Computed values

Hg$_{6}$SiSe$_{8}$ in P$\bar{4}$2m / r²SCAN+rVV10 / bulk modulus B 43 GPa
ZrVGe in P4/nmm / r2SCAN / mean formation energy of a set of vacancies 2.92 eV
Ge$_{2}$MoN$_{4}$ in P$\bar{6}$m2 / r2SCAN / shear modulus 60 GPa / modulus of elasticity 147 GPa
AlCa$_{2}$SbO$_{6}$ in P2$_{1}$/c / r²SCAN+rVV10 / bulk modulus B 187 GPa
cubic zirconium pyrovanadate in Pa$\bar{3}$ / r2SCAN / average volume per atom 17.7 Å³/atom
Ti$_{3}$Hf$_{6}$Sc$_{3}$AsTe$_{23}$ in P31m / r2SCAN / volumetric mass density 6.55 g/cm3 / signed distance to the hull of all other phases (positive above) 44 meV atom⁻¹ / E$_{coh}$ 4.28 eV per atom / Fermi-level density of states 0.27 per eV per atom
ZnMo$_{3}$ in Pm$\bar{3}$n, (111) facet / r2SCAN / vacuum work function 4.05 eV
Sc$_{2}$PbO$_{4}$ in Pnma, neutral vacant oxygen site, oxygen-rich environment / r2SCAN / formation energy 4.97 eV
Ta4Ni7Al4 in P-43m, interstitial He / r2SCAN / E$_{bind}$ (single He interstitial) -2.12 eV / ΔV$_{rel}$(He_i) 3.9 Å3 / change in total magnetic moment of the cell on adding one He atom 0.00 Bohr magnetons
MoBe2 in I4/mmm / r2SCAN / bulk modulus B 179 GPa
SnMgF$_{4}$ in C2 / r²SCAN+rVV10 / ΔE$_{f}$ -3.13 eV per atom
AlLi$_{5}$SiSe$_{2}$ in P$\bar{3}$m1, neutral vacant selenium site / r2SCAN / total magnetic moment difference (cell with one vacancy minus perfect cell) 0.00 Bohr magnetons
Ti$_{2}$GeC MAX phase in P6$_{3}$/mmc / r2SCAN / bulk modulus B 166 GPa; vs experimental value: bulk modulus 211 GPa (MAX phase)
Be$_{7}$C$_{2}$N$_{2}$ in Pmma, neutral vacant nitrogen site / r2SCAN / total magnetic moment difference (cell with one vacancy minus perfect cell) 1 Bohr magnetons
RuZn$_{6}$Hg$_{10}$LiO$_{18}$ in P1 / r2SCAN / ΔE$_{f}$ -0.82 eV per atom
Ac2Mo3S12 in C2/c / r2SCAN / average volume per atom 27.4 Å³/atom
FeBiO$_{4}$ in Cmmm / r²SCAN+U / bulk modulus B 177 GPa
ZnBa$_{2}$N$_{2}$ in I4/mmm / r2SCAN / average volume per atom 22.5 Å³/atom; vs experimental value: volume 22.51 Å³/atom (diffraction)
Sn$_{7}$PbSr$_{16}$O$_{32}$ in P2/m / r²SCANh / volumetric mass density 5.87 g/cm3
BeSiB$_{2}$P$_{4}$ in I$\bar{4}$, (110) facet / r2SCAN (remark: may be polar) / surface energy σ 1.52 J/m^2
Cu$_{4}$BiNa$_{2}$O$_{8}$ in I4/mmm / r2SCAN / calculated electronic band gap 0.00 eV
GaYLiPN$_{4}$ in I$\bar{4}$ / an estimate of Ce³⁺'s light (r²SCAN+U ΔSCF and a learned potential's force constants, scaled to measurement) / estimated Ce³⁺ 5d→4f emission energy 2.68 eV
AlMo$_{2}$Si in Cmcm / r2SCAN / volumetric mass density 6.91 g/cm3 / signed distance to the hull of all other phases (positive above) 239 meV atom⁻¹ / E$_{coh}$ 5.03 eV per atom / Fermi-level density of states 0.66 per eV per atom
Zr$_{5}$As$_{3}$O in P6$_{3}$/mcm / r2SCAN / net spin moment 0.00 μB/atom